Fe2Si [P-3m1, trigonal], +1% (0001) biaxial strain, out-of-plane dimension fixed; HISS; density of electronic states g(E) within roughly 0.2 eV on either side of the Fermi level: 0.200 states/eV per atom; near-EF spin polarization: -14.23 %; maximum local spin moment: 3.156 μB
SnMnTl2S4 [I-42m, tetragonal]; DFT-HSE06; mean atomic volume: 25.9 Å³ per atom
wurtzite BP, under uniaxial strain of -3.6% in the [0001] direction; SOGGA11; mean atomic volume: 11.1 Å³ per atom; vs measured: unstrained BP (F-43m): volume = 11.77 Å³/atom (diffraction)
BeBa2N2 [I4/mmm, tetragonal]; DFT-r2SCAN (remark: without LO-TO splitting); highest Γ-point phonon frequency: 1193 cm^-1
Ti2PtPd [P4/mmm]; DFT-PBEsol; electrical resistivity at 300 K: 17.5 micro-ohm cm
Al2MgGeO6 [R3, rhombohedral], lattice fixed to that of MgAl2SnO6; DFT-PBEsol (remark: without LO-TO splitting); highest Γ-point phonon frequency: 652 cm^-1
ordered Ta0.5Nb0.5Mo [P4/mmm, tetragonal]; SevenNet-l3i5 (machine-learned potential); mean atomic volume: 17.0 Å³ per atom
Al2PdCuZr2 [C2/m, monoclinic]; SevenNet-0 (machine-learned potential); mean atomic volume: 16.9 Å³ per atom
C2F4 [P21/c], at 3 GPa; rVV10; minimum optical phonon frequency ω_min at the Γ point (imaginary modes negative): 77.62 cm^-1
ZrTiMoPd [F-43m]; DFT-PBEsol; formation enthalpy: -0.36 eV/atom
Zn2Ge2P2SbAs [P1, triclinic], +2.4% (001) biaxial strain, out-of-plane dimension fixed; DFT (LDA); strain energy: 12.87 meV/atom; average of the two in-plane principal stresses (tension taken as positive): 3.705 GPa
As2S3 [Pnma], on the lattice of Sb2S3; HSE06+D3(BJ); theoretical direct gap Eg,dir: 1.404 eV; vs measured: unstrained As2S3 (phase not stated): smallest direct gap = 2.8 eV (single crystal, absorption)
Ta4Nb2C3 [P31m]; DFT-PBEsol; density of electronic states g(E) within roughly 0.2 eV on either side of the Fermi level: 0.281 states/eV per atom; GH: 136.9 GPa; VRH Young's modulus: 349.4 GPa; elastic stiffness constant C11: 473.7 GPa; elastic stiffness constant C12: 160.7 GPa; elastic stiffness constant C13: 144.2 GPa
NiCo4Fe [P3m1, trigonal]; DFT-r2SCAN; net magnetization: 1.78 μB/atom
LaHf2Cu3In6 [C2/m]; DFT-r2SCAN; calculated density: 9.164 g/cc; average nearest-neighbor distance ⟨dNN⟩: 2.933 Å; lattice parameter a: 10.72 Å; length of lattice vector b: 6.177 Å; unit-cell parameter c: 7.526 Å; cell angle beta (conventional cell): 90.16 deg
Ca2AlGaSb2O10 [C2]; MACE-MPA-0 (machine-learned potential) (remark: doubtful: the cell is unstable against strain in DFT); GH: 47.33 GPa; VRH Young's modulus: 123.1 GPa; Poisson's ratio (Voigt–Reuss–Hill average): 0.301; isotropic aggregate VP: 6.006 km/s; S-wave velocity of the polycrystalline material: 3.206 km/s; θD from the mean sound velocity: 452.6 K
CdAg2SiSeTe3 [Cm, monoclinic]; DFT-r2SCAN (remark: doubtful); directionally averaged hole effective mass (harmonic mean): 0.245 m₀
Bi4In4HgSe [R3m, rhombohedral]; DFT-PBEsol; mean atomic volume: 36.2 Å³ per atom
ReW2TaP4 [C2, monoclinic]; DFT-r2SCAN; mean atomic volume: 14.6 Å³ per atom
Hf2Sn [I4/mcm]; OFR2; mean atomic volume: 21.6 Å³ per atom
Hf2TiMnAl3 [P6mm]; DFT-r2SCAN (remark: doubtful); lattice parameter a: 5.221 Å; unit-cell parameter c: 5.124 Å; calculated density: 7.423 g/cc; average nearest-neighbor distance ⟨dNN⟩: 2.668 Å; average distance from Hf to its 15 nearest neighbors: 3.095 Å
AlMnV [I4mm, tetragonal]; DFT (LDA); density of electronic states g(E) within roughly 0.2 eV on either side of the Fermi level: 0.899 states/eV per atom; avg. Fermi velocity vF: 2.333 10⁵ m/s
MoWSe2S2 [P1, triclinic]; DFT (LDA) (remark: doubtful: it includes the strain energy of another functional's geometry); energy relative to the composition-weighted average of WMoSe4 and WMoS4 in their Cm forms: -1.891 meV/atom
bismuthinite (Bi2S3) [Pnma, orthorhombic], +1.5% equibiaxial strain in (100); MACE-MPA-0+D3(BJ) (machine-learned potential); minimum optical phonon frequency ω_min at the Γ point (imaginary modes negative): 12.52 cm^-1
AlZnSbS [R3m, rhombohedral]; PET-OMAD-S (machine-learned potential); compression modulus: 55 GPa
AlIn3P2Sb2 [P3m1, trigonal]; HISS; theoretical Eg: 0.46 eV
Cs2GeSeTe [P2_1/m, monoclinic]; DFT-PBEsol; avg. 1NN shell distance (Cs site): 3.619 Å
Cd2K2OSe2 [C2/m, monoclinic], +1.5% equibiaxial strain in (010); DFT-HSE06; maximum distance from O to its first-shell neighbors: 2.121 Å; strain perpendicular to the (010) plane: -0.676 %
ordered Si0.5Ge0.5 [P-6m2, hexagonal], under an applied pressure of 1.5 GPa; DFT-r2SCAN; theoretical Eg: 0.55 eV; vs measured: Si0.5Ge0.5 (alloy, amorphous): optical gap = 1.43 eV (film, hydrogenated a-Si,Ge:H, about 50 at.% Ge, magnetron sputtered, Tauc plot)
Pt2SiGe3 [P3m1]; HSE03; minimum optical phonon frequency ω_min at the Γ point (imaginary modes negative): 15.05 cm^-1
Mo3NbTa [R3m, rhombohedral]; DFT-PBEsol; theoretical Eg: 0.00 eV
KReCl6 [R-3]; r2SCAN+D3(BJ)-ATM; formation enthalpy: -1.25 eV/atom